Computed values

formula; space group; system; theory; remark; result; expt.
ZnAsInS4; Imma; -; DD-r²SCANH; -; calculated band gap 1.77 eV; -
CuSn2GaO4; C2/m; +2% uniaxial strain along [001]; optB88-vdW; -; "energy relative to the unstrained structure 2.577 meV per atom; uniaxial stress (tension positive) 2.755 GPa"; -
IrGe2; #191; -; MS-PBEl; -; "density of electronic states g(E) within roughly 0.2 eV on either side of the Fermi level 0.794 states/eV per atom; ΔE (vs. Fm-3m phase) 807.5 meV per atom"; -
Ca6InGaO2; #225; pressurized to 4 GPa; N12; -; lowest optical phonon frequency at Γ (imaginary shown as negative) 53.55 1/cm; -
TlGaSSe; #186; -; DFT-LDA; -; lowest optical phonon frequency at Γ (imaginary shown as negative) 14.79 1/cm; -
CdZn3SeTe3; #160; pressurized to 2 GPa; r2SCAN meta-GGA; -; "lowest optical phonon frequency at Γ (imaginary shown as negative) 28.86 1/cm; mean high-frequency relative permittivity 7.450; directionally averaged long-wavelength refractive index 2.729"; -
BaInGa3; #119; +1% isotropic strain within the (001) plane; rev-vdW-DF2; -; V/N 24.7 Å³ per atom; -
SiS2; Pna21; +0.75% biaxial strain in the (001) plane; HSE06 hybrid DFT; -; "unit-cell edge length a 5.939 Å; b lattice parameter 7.936 Å; cell parameter along the c axis 5.791 Å; theoretical density 2.244 g/cm^3; mean nearest-neighbor separation 2.129 Å; distance from sulfur to the closest atom in its first coordination shell 2.128 Å"; unstrained SiS2 (orthorhombic, Ibam): density = 2.04 g/cm³
Bi4O7; P-1; -1% biaxial strain in the (001) plane; GW (G₀W₀@r²SCAN); -; calculated band gap 2.32 eV; unstrained Bi4O7 (P-1): band gap = 1.89 eV (optical gap quoted from earlier work)
MgBe2ZnS4; #111; +1% isotropic strain within the (001) plane; HSE06 hybrid DFT; -; "unit-cell edge length a 5.191 Å; cell parameter along the c axis 5.273 Å; theoretical density 2.757 g/cm^3; mean nearest-neighbor separation 2.212 Å; distance from zinc to the closest atom in its first coordination shell 2.345 Å; longest Zn–neighbour distance in the first coordination sphere 2.345 Å"; -
BeTe; P42/mnm; -; GGA-PBEsol; -; V/N 23.2 Å³ per atom; -
YScO4; #8; pressurized to 6 GPa; mBEEF; -; calculated band gap 4.26 eV; -
SrCu2Al; P63/mmc; -; GGA-PBEsol; -; room-temperature resistivity 10.3 micro-ohm cm; -
Cu2GeS2Te; #44; -; PBEsol+D3(BJ); -; incompressibility 77 GPa; -
ZnSc2SnN4; I-4; on the lattice of ZnAl2SnN4; mBEEF; -; calculated band gap 3.11 eV; -
SrMgAl4; #191; uniaxial [11-20] strain of -1%; vdW-DF-cx; doubtful: the k-mesh, or the interpolation on it, may be too coarse; "energy relative to the unstrained structure -0.306 meV per atom; uniaxial stress (tension positive) 0.274 GPa"; -
Mg2AgInSe4; I-42m; at 3 GPa; PET-OMat-S+D3(BJ) (machine-learned potential); -; V/N 25.3 Å³ per atom; -
MgPt3In2; #164; -; GGA-PBEsol; -; "density of electronic states g(E) within roughly 0.2 eV on either side of the Fermi level 0.367 states/eV per atom; C11 207.7 GPa; C12 131.9 GPa; C13 104.9 GPa; C33 258.8 GPa; C44 13.89 GPa"; -
wurtzite magnesium selenide; #186; -; PBEsol+D4; -; V/N 25.7 Å³ per atom; -
ScCdNi4; F-43m; -; r2SCAN meta-GGA; without LO-TO splitting; top zone-centre optical mode 344 1/cm; -
Al6PAs4Sb; #156; -; PET-OMat-S (machine-learned potential); -; "C44 31.16 GPa; ν_VRH 0.263; theoretical Vickers hardness (H_v, empirical model) 5.505 GPa; longitudinal sound speed in the polycrystalline material 5.672 km s⁻¹; transverse sound velocity v_t of the polycrystalline aggregate 3.215 km s⁻¹; Debye temperature from elastic constants 368.5 K"; -
KCdSbCl6; #149; -; optPBE-vdW; -; incompressibility 19 GPa; -
Zr4C3O; #221; -; TM; -; heat of formation -1.47 eV per atom; -
Cs4SeTe; P4/mmm; -; GGA-PBEsol; -; incompressibility 12 GPa; -
Hg2Zn2SSe3; R3m; -; Stillinger-Weber (force field); -; V/N 24.5 Å³ per atom; -
Pd3PtGeSi3; #99; -; PET-MAD-S 1.6 (machine-learned potential); -; V/N 14.7 Å³ per atom; -
L12 TiPd3; -; -0.75% isotropic strain within the (111) plane; HISS; -; "average band velocity magnitude at E_F 3.351 10⁵ m/s; energy relative to the unstrained structure 2.115 meV per atom; mean biaxial stress (tension positive) -3.115 GPa"; -
Cs2Na3LiP2; #6; -; GGA-PBEsol; -; V/N 29.4 Å³ per atom; -
Na2Al2STeSe2; #5; -; r2SCAN meta-GGA; -; "lowest optical phonon frequency at Γ (imaginary shown as negative) 58.96 1/cm; mean high-frequency relative permittivity 4.451; directionally averaged long-wavelength refractive index 2.110"; -
trigonal barium disilicide; #164; +0.75% isotropic strain within the (10-10) plane; SevenNet-0 (machine-learned potential); without LO-TO splitting; top zone-centre optical mode 266 1/cm; BaSi2 (orthorhombic, Pnma): highest zone-centre phonon = 486 cm⁻¹ (film, Raman microscopy)
Ti3HfCu2; P4/mmm; -; PBEsol+DMFT; -; "highest long-lived on-site d-electron moment in the paramagnetic (PM) phase 0.693 μ_B; maximum short-time (τ = 0) d-shell moment 1.773 μ_B; quasiparticle mass renormalization 1.427"; -
MgLaMn2Al; I-4m2; -; PET-OMat-S (machine-learned potential); doubtful: it relaxed to a cell whose proportions differ from the given one's by over 8%; "Voigt–Reuss–Hill shear modulus 26.76 GPa; VRH Young's modulus 68.92 GPa; C11 81.26 GPa; C12 46.83 GPa; C13 37.33 GPa; C33 82.71 GPa"; -